Simulation summary

Formula & Symmetry & Case & Theory & Remark & Result & experiment \\
\hline
K₂BC₃N₃ & P-62m & - & DFT-r2SCAN & - & net magnetic moment 0.0 μB/atom & - \\
Sn₂BF₇ & P1 & - & r2SCAN+rVV10 & - & density 4.45 g/cm³; cohesive energy 4.66 eV/atom & - \\
manganese vanadium fluoride Mn₂VF₆ & C2/m & - & r2SCAN+U & - & net magnetic moment 0.0 μB/atom & - \\
rock-salt lanthanum phosphide & Fm-3m & - & DFT-PBE & - & volume 28 Å³/atom & volume = 27.34 Å³/atom (diffraction) \\
TlRh2SbO6 & R-3 & - & r2SCAN+rVV10 & - & volume 16 Å³/atom & - \\
(N2S3)(HSO4) & P-1 & - & r2SCAN+D4 & - & formation energy -0.5 eV/atom & - \\
Ti₂NaTe₂Se & R-3m & - & DFT-r2SCAN & - & volume 24 Å³/atom & - \\
Zr6RuSn2 & P-62m & - & PBEsol, harmonic & - & lowest optical phonon at Γ (negative if imaginary) by PBEsol 89 cm⁻¹; highest phonon at Γ without the LO shift by PBEsol 211 cm⁻¹; lowest phonon among the waves that double the cell (negative if imaginary) by PBEsol 53 cm⁻¹; most imaginary phonon (negative, or 0 if there is none) by PBEsol 0 cm⁻¹; top of the phonon spectrum by PBEsol 221 cm⁻¹; mean phonon frequency by PBEsol 139 cm⁻¹ & - \\
lithium niobite & P6₃/mmc & (11-20) surface, against: water & DFT-r2SCAN & - & semilocal ionisation energy 3.29 eV; semilocal electron affinity 1.43 eV & - \\
rhodium(III) iodide & C2/m & - & r2SCAN+rVV10 & - & net magnetic moment 0.0 μB/atom & - \\
intermetallic ScZr₃Ni₁₂ & P-6m2 & - & DFT-r2SCAN & - & volume 13 Å³/atom & - \\
intermetallic LaRh₄In₄ & I4/mmm & - & DFT-r2SCAN & - & volume 20 Å³/atom & - \\
ordered Cs₀.₅Rb₀.₅Cl & Pmma & - & DD-r2SCANH with spin-orbit coupling & - & calculated band gap 8.6 eV & - \\
lithium magnesium ruthenium oxide Li₄Mg₂Ru₂O₉ & C2/m & - & DFT-r2SCAN & - & largest atomic moment 1.38 μB; magnetisation 0.00 T; lead of parallel spins over the best other order -182 meV per magnetic atom & - \\
Zr6FeAl2 & P-62m & - & DFT-r2SCAN & - & bulk modulus 101 GPa & - \\
rubidium silver chloride RbAgCl₃ & I4/mmm & - & HSEsol & - & net magnetic moment 0.0 μB/atom & - \\
indium hafnium tantalum oxide InHfTaO₆ & P-1 & - & r2SCANh & - & calculated least direct gap 4.63 eV; density 9.21 g/cm³ & - \\
AuCu3-type lanthanum tristannide & - & - & DFT-r2SCAN & - & formation energy -0.6 eV/atom & formation enthalpy = -0.6291 eV/atom (powder, direct calorimetry) \\
Ta3Ru5B2 & P4/mbm & - & DFT-r2SCAN & - & volume 13 Å³/atom & - \\
cesium lutetium oxide CsLu₃O₅ & Pnma & - & DD-r2SCANH with spin-orbit coupling & - & excess of the least direct gap over the band gap by DD-r2SCANH 0.00 eV & - \\
CsBiF6 & Cmcm & - & DFT-PBE & - & net magnetic moment 0.0 μB/atom & - \\
intermetallic ScAu₂Ga & Fm-3m & - & DFT-r2SCAN & - & density 11.93 g/cm³; cohesive energy 4.06 eV/atom; states at Fermi level 0.41 per eV per atom & - \\
CrGe₂O₆ & Pmn2₁ & - & r2SCAN+U & the magnetic order is undecided & net magnetic moment 0.2 μB/atom & - \\
manganese tungsten iodide MnWI₅ & Ama2 & - & r2SCAN+U+rVV10 & - & density 5.25 g/cm³; energy above competing phases 62 meV/atom & - \\
NbVNi2B2 & P21/m & - & DFT-r2SCAN & - & volume 10 Å³/atom & - \\
iron scandium oxide Fe₃ScO₆ & R3 & - & DFT-r2SCAN & - & density 4.92 g/cm³; energy above competing phases 39 meV/atom; cohesive energy 5.70 eV/atom & - \\
alpha-WB & I41/amd & - & DFT-r2SCAN & - & density 15.58 g/cm³; energy above competing phases -59 meV/atom; states at Fermi level 0.29 per eV per atom & density = 15.5 g/cm³ (tetragonal) \\
intermetallic YCu₂ & P6/mmm & - & DFT-PBE & - & formation energy -0.3 eV/atom & - \\
silver bismuth gold sulfide AgBi₂AuS₄ & C2/c & - & r2SCAN with spin-orbit coupling & - & spin splitting at the valence edge in r2SCAN 0.000 meV; Rashba coefficient of the valence edge in r2SCAN 0.00 eV Å; spin splitting at the conduction edge in r2SCAN 0.000 meV; Rashba coefficient of the conduction edge in r2SCAN 0.00 eV Å; valley splitting of the valence edge in r2SCAN 0.000 meV & - \\
intermetallic ZrFe₄Ru & F-43m & - & DFT-r2SCAN & - & formation energy -0.1 eV/atom & - \\
CdSe₂O₅ & C2/c & - & r2SCAN+rVV10 & - & calculated least direct gap 3.73 eV & - \\
lithium magnesium indium oxide LiMgInO₃ & Imm2 & - & DFT-HSE06 & - & calculated band gap 4.2 eV & - \\